- barium palladium oxide BaPd₂O₄ in I4₁/a: Meep, on r2SCAN dense-line contrast of the mask 100 %, mask's best-focus shift between two pitches 9.1 nm
- yttrium chromium boride YCrB₄ in Pbam: DFT (PBEsol) atomic volume 10 Å³ per atom; vs expt.: volume = 9.87 Å³/atom (diffraction)
- titanium tin oxide TiSn₃O₈ in Immm: r2SCAN+rVV10 ΔHf -2.3 eV/atom
- lanthanum nickel zinc silicide La₂Ni₃ZnSi₄ in P4̄m2: r2SCAN meta-GGA atomic volume 17 Å³ per atom
- PbC₄O₄(310) in I4/mcm: r2SCAN+rVV10 surface formation energy 0.5 J/m^2
- magnesium zinc telluride MgZn₄Te₅ in P3m1: HSE06 hybrid DFT atomic volume 30 Å³ per atom
- Y₃Mg₂Ru intermetallic in P4/mmm: optB86b-vdW atomic volume 25 Å³ per atom
- MgZnS2 in P-4m2: phonons at Γ and the response to a field (r2SCAN) low-frequency dielectric constant used as input to AMSET 7.4, effective polar optical phonon energy ħω_po 46 meV